DFT results

We ran optB88-vdW on NiZnAs [F-43m] and found that its cell volume per atom is 15.5 Å³ per atom.
We ran PET-OMAD-S (machine-learned potential) on Na2AlH5 [P4/mmm] and found that its cell volume per atom is 12.1 Å³ per atom.
As measured, GeO2 (P42/mnm) has a volume of 9.22 Å³/atom (diffraction). When cristobalite-type GeO2 [P41212] is calculated with WC, the cell volume per atom is 15.0 Å³ per atom.
When unstrained Mg2V2O7 (P-1) is measured, the volume is 12.13 Å³/atom (diffraction). When Mg2V2O7 [P-1] (-1% uniaxial strain along [010]) is calculated with HISS (remark: doubtful: the cell isn't fully relaxed), the cell volume per atom is 11.9 Å³ per atom.
We ran r²SCAN on Ni12AlP3 [P4/mmm] and found that its cell volume per atom is 10.5 Å³ per atom.
When LaPd4Ga [Cmmm] is calculated with PBEsol, the cell volume per atom is 17.7 Å³ per atom.
When IrAl2 [Fm-3m] is calculated with r²SCAN-L, the cell volume per atom is 16.8 Å³ per atom.
We ran HSE06 on CN [Pnnm] and found that its cell volume per atom is 6.1 Å³ per atom.
We ran PBEsol on Ti3Ni [Pm-3n] and found that its cell volume per atom is 14.5 Å³ per atom.
When Ca2TaO3 [Immm] (at 8 gigapascals) is calculated with PET-OMat-S (machine-learned potential), the cell volume per atom is 11.8 Å³ per atom.
When GeIBr [C2/m] is calculated with r²SCAN+rVV10, the cell volume per atom is 32.9 Å³ per atom.
When TiSeHBr [R3m] is calculated with r²SCAN+D3(BJ), the cell volume per atom is 16.7 Å³ per atom.
We ran r²SCAN on TaTi5Pt2 [P-4m2] and found that its cell volume per atom is 16.0 Å³ per atom.
In the lab, unstrained Pt3Ag (Pm-3m) shows a volume of 14.83 Å³/atom (diffraction). We ran PET-OMAD-S (machine-learned potential) on L1₂-ordered Pt3Ag (-1% uniaxial strain parallel to [110]) and found that its cell volume per atom is 15.2 Å³ per atom.
When C2N2O6S2 [C2/c] (at 6 gigapascals) is calculated with optB88-vdW, the cell volume per atom is 10.6 Å³ per atom.
We ran PET-MAD-S 1.6 (machine-learned potential) on LaAgIn5 [P4/mmm] ((001) plane strained biaxially by -0.75%) and found that its cell volume per atom is 25.5 Å³ per atom.
We ran PET-OMat-S (machine-learned potential) on monoclinic AlNbO4 [C2/m] (-1.6% uniaxial strain along [010]) and found that its cell volume per atom is 12.1 Å³ per atom.
When Ba2Au4InSi3 [P-4m2] is calculated with LDA, the cell volume per atom is 21.3 Å³ per atom.
When MoCuO4 (P-1) is measured, the volume is 12.68 Å³/atom (diffraction). When MoCuO4 [Cmmm] is calculated with r²SCAN, the cell volume per atom is 11.1 Å³ per atom.
When C18H10O4 (P-1) is measured, the volume is 10.14 Å³/atom (173 K, diffraction). We ran r²SCAN+D3(BJ) on C18H10O4 [P-1] and found that its cell volume per atom is 9.8 Å³ per atom.
We ran r²SCAN on Ca2Au2AsSb [P3m1] ((0001) plane strained biaxially by +1%) and found that its cell volume per atom is 24.3 Å³ per atom.
Measurements on MgGeO3 (R-3) find a volume of 9.67 Å³/atom (diffraction). When MgGeO3 ilmenite is calculated with rev-vdW-DF2, the cell volume per atom is 9.9 Å³ per atom.
We ran r²SCAN on ZrRu2Sn [Fm-3m] and found that its cell volume per atom is 16.7 Å³ per atom.
We ran r²SCAN+rVV10 on TiMoReSe6 [Cm] (-1.2% biaxial strain in the (010) plane) and found that its cell volume per atom is 20.4 Å³ per atom.
We ran r²SCAN+D3(BJ) on ScBiSeTe2 [R-3m] and found that its cell volume per atom is 30.3 Å³ per atom.
When KTe3 [C2/m] is calculated with PBEsol, the cell volume per atom is 39.3 Å³ per atom.
When C9H8INO2S (P-1) at ambient pressure is measured, the volume is 12.69 Å³/atom (298 K, diffraction). When C9H8INO2S [P-1] (at 1.5 gigapascals) is calculated with HSE06+D3(BJ), the cell volume per atom is 10.9 Å³ per atom.
We ran BEEF-vdW on Mo3Cr5 [P4/mmm] and found that its cell volume per atom is 13.3 Å³ per atom.
We ran HSE06+D3 on C28H32HgO9 [C2] and found that its cell volume per atom is 9.3 Å³ per atom.
We ran PET-OMat-S (machine-learned potential) on Ni2CoIn2 [P3m1] and found that its cell volume per atom is 16.0 Å³ per atom.
We ran PET-MAD-S 1.6+D3(BJ) (machine-learned potential) on Cd6S5Te [R3] (at 6 gigapascals) and found that its cell volume per atom is 24.1 Å³ per atom.
Measurements on unstrained SiC (R3m) find a volume of 10.36 Å³/atom (diffraction). We ran Tersoff (force field) on 27H-SiC ((0001) plane strained biaxially by +0.5%) and found that its cell volume per atom is 9.9 Å³ per atom.